First-principles data

* PbSe2 (P63mc): HSE06+D3 volume 24.9 Å^3/atom
* Ba3Si6O9N4 (P3): DFT-r2SCAN volume 14.1 Å^3/atom
* La3BiS6 (P21/m): DFT-r2SCAN volume 24.9 Å^3/atom
* Cu2GeSeS2 (Imm2): DFT-r2SCAN volume 19.3 Å^3/atom
* FeAlSi (P4mm): DFT-r2SCAN volume 13.6 Å^3/atom
* Sc4MgIn3 (I4/mmm): r²SCAN+rVV10 volume 22.1 Å^3/atom
* Sc2RuSi2 (C2/m): DFT-r2SCAN volume 17.1 Å^3/atom
* Ba3CeS7 (Imm2): r²SCAN+rVV10 volume 27.6 Å^3/atom
* LaScZn4 (P6/mmm): DFT-r2SCAN volume 20.2 Å^3/atom
* Ir2TiAl (I4/mmm): DFT-r2SCAN volume 14.2 Å^3/atom
* Aurivillius-phase La2Bi2Ti3O12: DFT-HSE06 volume 12.6 Å^3/atom
* pseudobrookite-type Sc2TiO5: DFT-HSE06 volume 12.4 Å^3/atom
* SiTe (Cmc21): HSE06+D3 volume 26.4 Å^3/atom
* BaVTeO6 (P-31c): r²SCAN+rVV10 volume 14.7 Å^3/atom
* Cd5Te4Se (I-4): r²SCAN+rVV10 volume 33.3 Å^3/atom
* ScZn12 (I4/mmm): DFT-r2SCAN volume 14.7 Å^3/atom [expt.: volume = 15.36 Å³/atom (diffraction)]
* Zn5Se4S (I-4): r²SCAN+rVV10 volume 21.8 Å^3/atom
* Zn2CoTa2O8 (C2/c): DFT-r2SCAN volume 11.2 Å^3/atom
* Sr2Ta15O32 (R-3): DFT-r2SCAN volume 12.6 Å^3/atom
* CuCdMn2O6 (C2/m): r²SCAN+U volume 11.9 Å^3/atom
* TaNbW (Fmm2): DFT-r2SCAN volume 17.2 Å^3/atom
* CuAs3 (Pmmn): DFT-r2SCAN volume 21.6 Å^3/atom
* NaAu4Ga2 (P21/c): DFT-r2SCAN volume 18.3 Å^3/atom [expt.: volume = 18.04 Å³/atom (293 K, diffraction)]
* BaPdIn2 (Cmcm): r²SCAN+rVV10 volume 26.6 Å^3/atom